Simulation summary

Crystal & Symmetry & System & measured & Method & Remark & Result \\
\hline
C15 LuFe₂ & Fd3̄m & manganese-on-iron substitution, 1 in 16 & - & DFT (PBE) & - & lattice parameter a 7.131 angstrom; average distance from the impurity site to the 6 nearest atoms 2.503 angstrom; per-atom volume change ΔV/V_0 -0.367 % \\
Si₂P₂S & Cmc2₁ & neutral silicon vacancy, 30-atom cell & - & DFT (PBEsol) & - & average outward displacement of the defect's nearest neighbors 0.056 angstrom; largest displacement magnitude among host-lattice atoms 0.994 angstrom \\
In2AlBSb4 & Pmm2 & - & - & r2SCAN meta-GGA & - & lattice parameter a 4.299 angstrom; lattice constant b 8.651 angstrom; cell length c 6.241 angstrom; density ρ 5.397 g cm⁻³; average nearest-neighbor distance 2.540 angstrom; mean nearest-neighbour (NN) separation for antimony 2.444 angstrom \\
cobalt nickel silicide CoNiSi₂ & Pmc2₁ & - & - & DFT (PBE) & - & mean density of states in a window of roughly ±0.2 eV centred on E_F 0.339 states/eV per atom \\
Mg₂SnSiN₄ & I4̄ & - & - & DFT (PBE) & - & theoretical widest band gap in the vicinity of the Fermi level 2.296 eV; theoretical highest occupied to lowest unoccupied eigenvalue gap 2.296 eV \\
W4Se7S & R3m & sheet, 2 layers & - & DFT-LDA & doubtful & EA 3.84 eV \\
(010) orthorhombic zirconium ruthenium phosphide surface & - & 5.8 Å film & - & DFT (PBE) & doubtful: it includes the strain energy of another functional's geometry & E_surf 2.25 J m-2 \\
GaAlO3 & R-3 & (0001) surface, 17.9 Å film & - & WC & - & ionization potential (IP) 6.67 eV \\
cesium rubidium barium iodide CsRbBa₂I₆ & Pmn2₁ & - & - & DFT (PBEsol) & - & mean interatomic distance between rubidium and its 8 nearest neighbouring atoms 3.820 angstrom \\
BaSrZrSnO₆ & Pmmm & - & - & DFT (PBEsol) & - & density ρ 6.280 g cm⁻³; average nearest-neighbor distance 2.226 angstrom; lattice parameter a 4.143 angstrom; lattice constant b 5.813 angstrom; cell length c 5.828 angstrom; mean interatomic distance between barium and its 12 nearest neighbouring atoms 2.929 angstrom \\
sodium titanium tin oxide Na₈Ti₃SnO₁₂ & C2 & - & - & r2SCAN+D3(BJ) & doubtful: it includes the strain energy of another functional's geometry & ΔH_mix relative to Na₂TiO₃ (C2/c) and Na₂SnO₃ (C2/c) 14.66 meV atom⁻¹ \\
Ga2Ta3 & P4/mbm & (100) surface, 10.2 Å film & - & RPBE & doubtful: it includes the strain energy of another functional's geometry & E_surf 2.37 J m-2 \\
TaWSSe3 & P3m1 & neutral W vacancy, 24-atom cell & - & PBE+D3(BJ) & - & mean density of states in a window of roughly ±0.4 eV centred on E_F 0.661 states/eV per atom \\
(100) Cu2Sb-type manganese aluminum germanide surface & - & 9.6 Å film & - & DFT-LDA & doubtful: it includes the strain energy of another functional's geometry & E_surf 1.72 J m-2 \\
V-Mn compound V₃Mn & Cmmm & (010) surface, 4.2 Å film & - & DFT (PBE) & doubtful & average nearest-neighbor distance 2.389 angstrom; geometric slab thickness excluding atomic radii 2.077 angstrom; shortest interatomic distance d_min 2.323 angstrom \\
Ti-Ta-Mo compound TiTaMo₂ & Imm2 & (010) surface, 6.7 Å film & - & DFT (PBEsol) & - & mean density of states in a window of roughly ±0.2 eV centred on E_F 1.230 states/eV per atom \\
Na₆GeSe & P6̄m2 & neutral sodium vacancy (11-fold site), 24-atom cell, from the pure elements & - & DFT (PBE) & - & energy of formation 0.00 eV \\
(101̄1) ilmenite-type lithium niobate surface & - & 8.7 Å film & LiNbO3 (R3c): electron affinity 1.5 eV & vdW-DF2 & - & EA 4.03 eV \\
yttrium orthoaluminate (YAlO₃) & R3̄c & (112̄0) surface, 8.0 Å film & - & DFT (PBE) & - & ionization potential (IP) 6.36 eV \\
In₂CS & P3m1 & - & - & DFT (PBEsol) & doubtful & polycrystalline shear modulus in the Voigt-Reuss-Hill approximation 31.54 GPa; VRH-averaged elastic modulus E 83.00 GPa; C11 137.3 GPa; C12 63.71 GPa; C13 34.00 GPa; C33 140.2 GPa \\
SnSiGe₂ & R3m & - & - & DFT (PBE) & - & mean density of states in a window of roughly ±0.4 eV centred on E_F 0.078 states/eV per atom \\
lead(II) oxide (PbO) & - & neutral lead vacancy in a sheet, 36-atom cell & - & DFT (PBE) & - & out-of-plane distance between the outermost atoms 2.462 angstrom; average outward displacement of the defect's nearest neighbors 0.347 angstrom; largest displacement magnitude among host-lattice atoms 0.361 angstrom \\
Mg3SnSi2N6 & P31m & - & - & DFT (PBE) & - & polycrystalline shear modulus in the Voigt-Reuss-Hill approximation 75.88 GPa; VRH-averaged elastic modulus E 192.7 GPa; highest Γ-point phonon frequency of the simulation cell 985.0 cm-1; ΔH_mix relative to MgSnN₂ (P3m1) and MgSiN₂ (P3m1) -41.38 meV atom⁻¹; Poisson's ratio (Hill) 0.270; longitudinal sound velocity v_l (polycrystalline) 7.926 km/s \\
zinc metastannate (ZnSnO₃) & R32 & nitrogen-on-oxygen substitution (site 2 of 2), 1 in 24 & - & MS2 & - & net spin magnetic moment per cell 1 μB; maximum local spin moment 0.266 μB \\
indium monosulfide (InS) & P6₃/mmc & two-dimensional crystal, 1 layer & bulk InS (Pnnm): band gap 1.9 eV (single crystal, 300 K, optical measurements) & RPBE+D3(BJ) & - & theoretical band gap 1.92 eV \\
hafnium zirconium chromium nitride HfZrCrN₃ & P3m1 & neutral interstitial nitrogen, 36-atom cell, from the pure elements & - & DFT (PBE) & - & energy of formation 2.90 eV \\
BiAs₂Sb₃Se₄Te₅ & - & two-dimensional crystal & - & DFT-LDA & - & mixing energy relative to isostructural Bi₃Sb₃Se₄Te₅ and As₃Sb₃Se₄Te₅ sheets 6.421 meV atom⁻¹ \\
Ti₂Si₃C₅ & R3m & indium-on-titanium substitution (site 2 of 2), 16.7% In & - & DFT (PBEsol) & - & lattice parameter a 3.162 angstrom; cell length c 39.89 angstrom; average distance from the impurity site to the 4 nearest atoms 2.201 angstrom; per-atom volume change ΔV/V_0 1.504 % \\
NiZnSn2 & P-3m1 & (10-10) surface, 10.8 Å film & - & DFT-LDA & - & work function 4.54 eV \\
Pt8GeSi3 & Pm & - & - & PET-OMat-S (machine-learned potential) & - & polycrystalline shear modulus in the Voigt-Reuss-Hill approximation 38.74 GPa; VRH-averaged elastic modulus E 108.1 GPa; highest Γ-point phonon frequency of the simulation cell 412.4 cm-1; Poisson's ratio (Hill) 0.395; longitudinal sound velocity v_l (polycrystalline) 3.789 km/s; transverse sound velocity v_t of the polycrystalline aggregate 1.578 km/s \\
titanium chromium nitride TiCrN₂ & P4/mmm & (110) surface, 8.3 Å film & - & DFT (PBEsol) & - & work function 3.42 eV \\
TiSSe & P3̄m1 & neutral titanium vacancy (next to 6 S), 24-atom cell & - & DFT (PBE) & - & mean density of states in a window of roughly ±0.4 eV centred on E_F 0.458 states/eV per atom \\